A sheet of AlVSe4 (space group P2/m) (2 layers) was studied in PBE+D3(BJ), where its electron work function equals 5.60 eV.
a fluorite-type PtAl₂(111) slab (space group Fm-3m) (6.8 Å thick) was studied in PW91, where its calculated bandgap equals 0.00 eV. Measurements on bulk PtAl2 (Fm-3m) find a band gap of 0 eV (a metal, no gap).
a V₂CN(110) slab (space group P4/mmm) (8.3 Å thick) was studied in LDA, where its electron work function equals 4.47 eV.
Within r²SCAN, a (010) film of TaNb3Ru4 (about 12 Å thick (on the ordered crystal's own axes), with W for the outermost Nb) is found to have a calculated bandgap of 0.00 eV.
A cadmium-for-yttrium substitution (Cd_Y) (6-fold site) in Y₄As₂S₃ (space group P-6m2) (1 in every 12 substituted) was studied in LDA, where its substitution energy E_sub equals 4.52 eV.
Within GGA-PBE, kieserite-type MgH₂SeO₅ is found to have a lattice constant a of 6.995 Å, a cell parameter along the b axis of 8.300 Å, a lattice parameter c of 7.755 Å, a mass per unit volume of 3.038 g/cm³, an average nearest-neighbor distance ⟨d_NN⟩ of 1.487 Å and a β (conventional cell) of 115.9 degrees.
Bi2Sb2Se3TeS2 (space group Pm) was studied in PBE+D3 (remark: doubtful: the gap is so narrow that the bands may be inverted), where its effective mass of electrons equals 0.26 m_0.
A platinum-for-nickel substitution (Pt_Ni) (site 2 of 2) in Co₂Ni₃Si₁₀ (space group C2/m) (1 in every 6 substituted) was studied in SevenNet-l3i5 (machine-learned potential), where its substitution energy E_sub equals -0.09 eV.
Fe₂Co₃ZnO₈ (space group Imm2) was studied in GGA-PBEsol, where its cell volume per atom equals 9.3 Å^3/atom.
marcasite-type RuAs₂ was studied in r²SCAN, where its cell volume per atom equals 16.9 Å^3/atom. Experiment gives it a volume of 16.61 Å³/atom (diffraction).
A sheet of Hf2TiS6 (space group C2/m) (2 layers) was studied in r2SCAN+D3(BJ), where its calculated bandgap equals 0.87 eV.
Within HSE, the (11-20) surface of MgCdAsCl (space group P3m1) (6.6 Å film) is found to have a CBM depth below vacuum of 4.05 eV.
Within GGA-PBEsol, the (100) surface of MnFeNi2 (space group I-4m2) (7.1 Å film) is found to have a net magnetic moment μ of 1.97 μB/atom.
Fe (space group I4/mmm) was studied in GGA-PBE, where its lattice constant a equals 2.418 Å and its lattice parameter c equals 3.686 Å.
TaNbN₂ (space group P31m) was studied in GGA-PBE, where its lattice constant a equals 5.234 Å, its lattice parameter c equals 5.841 Å, its mass per unit volume equals 10.85 g/cm³, its average nearest-neighbor distance ⟨d_NN⟩ equals 2.091 Å and its average distance d_avg from Nb to the 3 nearest atoms equals 2.138 Å.
Within MACE-MPA-0 (machine-learned potential), a neutral tin antisite on the germanium site (Sn_Ge) (site 1 of 2) in SnGe₃O₈ (space group Cmmm) (relative to the pure elements, supercell of 24 atoms) is found to have a formation enthalpy of 0.20 eV.
CuAu-ordered AlInAs2 (space group P-4m2) was studied in r²SCAN, where its calculated bandgap equals 1.23 eV.
Within revTPSS, P substituting for C (next to 1 Si and 3 Ti) in TiSiC2 (space group P3m1) (under -1.5% of biaxial strain in the (0001) plane (on the ordered crystal's own axes), 1 in 16) (remark: doubtful: the moment doesn't fit the electron count, so bands are partly filled on this k-mesh) is found to have a total spin magnetic moment of the cell of 0.703 Bohr magnetons and a maximum local spin moment of 0.084 Bohr magnetons.
Sn substituting for Al in GaAlB4N6 (space group Cm) (1 in 6) was studied in GGA-PBE, where its total spin magnetic moment of the cell equals 1 Bohr magnetons and its maximum local spin moment equals 0.190 Bohr magnetons.
Within GGA-PBEsol, a (001) slab of stishovite (SiO₂) (5.4 Å thick) is found to have a CBM depth below vacuum of 3.34 eV. When SiO2 (amorphous) is measured, the electron affinity is 0.9 eV (300 K, approximate).
Within RPBE, Mg₂AuCd (space group Fm-3m) is found to have a N(E) within ~0.2 eV of E_F of 0.281 states/eV per atom and a mean magnitude of the group velocity on the Fermi surface of 12.84 10⁵ m/s.
Within SevenNet-0 (machine-learned potential), In₅Al₂As₅Sb₂ (space group R3m) is found to have a single-crystal elastic constant C44 of 14.95 GPa, a ν (Hill average) of 0.335 and an estimated Vickers hardness (empirical correlation) of 2.488 GPa.
SnGe₃S₇Se (space group P3m1) was studied in PET-OMAD-S+D3(BJ) (machine-learned potential), where its G_VRH equals 27.01 GPa, its Hill Young's modulus E_H equals 68.22 GPa, its single-crystal elastic constant C11 equals 147.0 GPa, its single-crystal elastic constant C12 equals 48.67 GPa, its single-crystal elastic constant C13 equals 21.37 GPa and its single-crystal elastic constant C33 equals 42.94 GPa.
NiCuAl (space group I4mm) was studied in GGA-PBEsol, where its lattice constant a equals 2.918 Å, its lattice parameter c equals 8.242 Å, its mass per unit volume equals 7.061 g/cm³, its average nearest-neighbor distance ⟨d_NN⟩ equals 2.454 Å and its smallest interatomic separation equals 2.434 Å.
ZnSnAs₂ (space group P3m1) was studied in PET-MAD-S 1.6 (machine-learned potential), where its softest optical mode frequency at q = 0 (negative if unstable) equals 48.25 cm^-1.
Within GGA-PBEsol, a lacunar spinel Mo₄GaS₈(001) slab (space group F-43m) (4.8 Å thick) is found to have an average nearest-neighbor distance ⟨d_NN⟩ of 2.300 Å, a slab thickness d between the centres of the outermost atoms of 2.802 Å and a smallest interatomic separation of 2.295 Å.
Within GGA-PBEsol, a BaZnO₂(10-10) slab (space group P3₁21) (17.0 Å thick) is found to have a specific surface energy of 0.90 J/m².
Within PBE+D3(BJ), stage-2 LiC₁₂ is found to have an E_form of -0.07 eV atom⁻¹.
The (010) surface of AlBN2 (space group Cm) (4.0 Å film) was studied in MACE-MPA-0 (machine-learned potential), where its specific surface energy equals 2.09 J/m².
rock-salt ZrN was studied in r2SCAN+SOC, where its N(E) within ~0.2 eV of E_F equals 0.324 states/eV per atom and its mean magnitude of the group velocity on the Fermi surface equals 10.39 10⁵ m/s.
a Pt₂AgZn(110) slab (space group P4/mmm) (6.1 Å thick) was studied in GGA-PBEsol, where its electron work function equals 5.09 eV.
a NiAl₅(001) slab (space group P2/m) (19.7 Å thick) was studied in r²SCAN (remark: doubtful: the cells may differ in a second way, such as a distortion that only some of them made, so their differences needn't come from the stated change), where its electron work function equals 4.13 eV.